Calculated properties

Crystal, Symmetry, System, experiment, Theory, Remark, Highest spin magnetic moment among all atomic sites [μB]
RaCuB2O5, No. 5, "gold incorporated on the copper sublattice, 1 in 6", -, r²SCAN, -, 0.680
sigma-nickel pyrophosphate, -, -, -, r²SCAN, not the ground state, 1.730
Tl2MnSnCl6, No. 148, -, -, OFR2, not the ground state, 4.441
gadolinium fluoride (GdF3), No. 62, "(010)-oriented surface, 7.0 Å film", -, HSE06, -, 6.845
Ba3Hf2MnO9, P-3m1, -, -, DD-r2SCANH, -, 2.930
Gadox (gadolinium oxysulfide), -, -, "ordered moment = 6.78 μB (powder, for Gd, 1.8 K, magnetisation plateau above 12 T)", r2SCAN+rVV10, -, 6.754
ordered AlP0.25As0.25Sb0.5, No. 160, "neutral aluminum on the antimony site (site 2 of 2), 32-atom cell", -, LDA, -, 0.014
Mn2Sn3O8(100), No. 12, 10.0 Å film, -, WC, -, 4.600
LaZr2CrN4, No. 11, "neutral lanthanum on the zirconium site, 32-atom cell", -, r²SCAN, "doubtful: differences from other cells or methods may come from unequal k-meshes, smearings or other settings", 1.696
CoPtF6, No. 148, -, -, WC, -, 2.655
FePdNi(100), No. 107, 6.5 Å film, -, HSE06, doubtful: the result may have an error that comes from the set-up or the analysis, 3.485
Zr8CrFe2Pt, No. 21, -, -, r²SCAN, doubtful, 2.192
Sr2FeO3Br, No. 129, -, -, HSE06+D3(BJ), -, 4.157
Co3Ni(111), No. 221, 6.0 Å film, -, PBEsol, -, 1.795
VMoS3Se, No. 8, -, -, HSE06+D3(BJ), -, 1.167
HfTiVS4Te2, Cm, -, -, HSE06+D3(BJ), -, 1.793
V2CdBr6, -, sheet, -, PBEsol+U, -, 2.715
Na4NpO5, No. 87, -, -, HISS, -, 0.961
CaVO2, No. 12, "niobium incorporated on the vanadium sublattice, 1 in 8", -, r²SCAN, -, 2.310
Rb2LiCrBr6(10-10), No. 164, 6.3 Å film, -, HISS, -, 3.054
MnPdO4, No. 12, "2D sheet, 1 layer", -, HISS, not the ground state, 2.863
CsCrTe2, No. 160, -, -, r²SCAN, -, 3.412
V2MoO6(001), No. 136, 12.3 Å film, -, r²SCAN, doubtful, 1.336
KMnCl3, P21/m, "(001) surface, 8.0 Å film", -, HISS, not the ground state, 4.530
Dy2CuGa(110), No. 123, 4.9 Å film, -, PBEsol, not the ground state; doubtful: the result may have an error that comes from the set-up or the analysis, 4.577
α-gadolinium sesquisulfide, -, -, -, HSE12, -, 7.022
In2Al3PAs4, R3m, "neutral Al vacancy (next to 3 As and 1 P), 40-atom cell", -, PBEsol, -, 0.290
BaVO2H, No. 47, -, -, HSEsol, -, 1.568
Hf2WTiO8, No. 6, "niobium incorporated on the hafnium sublattice (site 1 of 2), 1 in 4", -, PBEsol, doubtful: the result may have an error that comes from the set-up or the analysis, 0.320
RaMn2O3, No. 12, -, -, r²SCAN, -, 4.133
PbMn2I6, No. 12, "2D sheet, 2 layers", -, r2SCAN+rVV10, -, 4.648
LiSrCrF6, P312, -, -, PBEsol, -, 2.355